{"formula": "CaB2HfO6", "sg": "R-3c", "case": "-2.4% biaxial strain parallel to (0001)", "xc": "DFT-PBEsol", "calculated smallest direct gap [eV]": 5.004}
{"formula": "Al7InN5AsP2", "sg": "Pm", "case": "uniaxially strained by +1% along [010]", "xc": "DFT-HSE06", "calculated smallest direct gap [eV]": 0.501}
{"formula": "wurtzite cadmium selenide", "case": "pressure: 1 GPa", "xc": "DFT-r2SCAN", "calculated smallest direct gap [eV]": 1.132, "expt.": "CdSe (P63mc) at ambient pressure: band gap 1.74 eV (300 K)"}
{"formula": "zinc metatitanate (ZnTiO3)", "sg": "Cmc21", "xc": "DFT-HSE06", "calculated smallest direct gap [eV]": 4.144, "hole mass (harmonic mean over directions) [m_e]": 1.665, "expt.": "ZnTiO3 (R-3): band gap 3.1 eV"}
{"formula": "CoVSi", "sg": "F-43m", "xc": "EV93", "calculated smallest direct gap [eV]": 1.148}
{"formula": "MgLiRbS2", "sg": "I-4m2", "case": "cell parameters taken from KLiMgS2", "xc": "TPSSh", "calculated smallest direct gap [eV]": 4.434}
{"formula": "cyanogen (C2N2)", "sg": "Pbca", "case": "pressure: 1 GPa", "xc": "r2SCAN+D3(BJ)-ATM", "calculated smallest direct gap [eV]": 4.636}
{"formula": "GaInN2", "sg": "P-4m2", "xc": "DFT-PBEsol", "calculated smallest direct gap [eV]": 0.319, "expt.": "In0.5Ga0.5N (alloy, wurtzite, P63mc): band gap 1.75 eV (film, 295 K, optical absorption)"}
{"formula": "pyrite-type tin dioxide", "sg": "Pa-3", "case": "uniaxially strained by +1% along [111]", "xc": "DFT-HSE06", "calculated smallest direct gap [eV]": 2.701, "energy relative to the unstrained cell [meV/atom]": 1.088, "uniaxial stress, positive in tension [GPa]": 3.181, "expt.": "unstrained SnO2 (P42/mnm): band gap 3.62 eV (300 K)"}
{"formula": "SnSi3", "sg": "Cm", "case": "-1.5% biaxial strain in the (001) plane", "xc": "r2SCAN-L", "calculated smallest direct gap [eV]": 0.677}
{"formula": "AlGa4As5", "sg": "Imm2", "xc": "rVV10", "calculated smallest direct gap [eV]": 0.548, "expt.": "Al0.2Ga0.8As (alloy, F-43m): band gap 1.76 eV (film, low temperature, -400 mV bias, photocurrent onset)"}
{"formula": "Rb2ZnCl4", "sg": "I4/mmm", "xc": "B3LYP", "calculated smallest direct gap [eV]": 5.287}